First-principles data

Q: What does r²SCAN+rVV10 give for monoclinic AlNdBa2O5 (space group P21)?
A: The volume is 16 Å³ per atom.

Task: estimate the r²SCAN result for hexagonal W6V3RbSi18N36 (space group P-6m2).
Answer: volume 13 Å³ per atom

Q: What does r²SCAN+U give for tetragonal CuYO2 (space group I41/amd)?
A: The volume is 15 Å³ per atom.

Q: What does r²SCAN give for monoclinic MgCa2Li2SiN4 (space group P21/m)?
A: The volume is 11 Å³ per atom.

Task: estimate the r²SCAN result for orthorhombic ZnCdMg2S4 (space group Pmn21).
Answer: volume 22 Å³ per atom

Task: estimate the r²SCAN result for tetragonal AuW2Ti (space group P4/nmm).
Answer: volume 16 Å³ per atom

Task: estimate the r²SCAN+U result for LaCuO3 (space group R-3c).
Answer: volume 12 Å³ per atom
When LaCuO3 (R-3c) is measured, the volume is 11.54 Å³/atom (diffraction).

Task: estimate the r²SCAN result for tetragonal TcCuO4 (space group I41/a).
Answer: volume 13 Å³ per atom

Q: What does r²SCAN give for orthorhombic CsVO6S (space group Pbcm)?
A: The volume is 16 Å³ per atom.

Q: What does PBEsol give for tetragonal Pt7Rh9Ta4 (space group P4/mmm)?
A: The volume is 15 Å³ per atom.

Q: What does r²SCAN give for rhombohedral MgAc2GeO6 (space group R-3)?
A: The volume is 12 Å³ per atom.

Q: What does PBEsol give for monoclinic aluminium oxide (space group C2/c)?
A: The volume is 9 Å³ per atom.
As measured, Al2O3 (R-3c) has a volume of 8.49 Å³/atom (298 K, diffraction).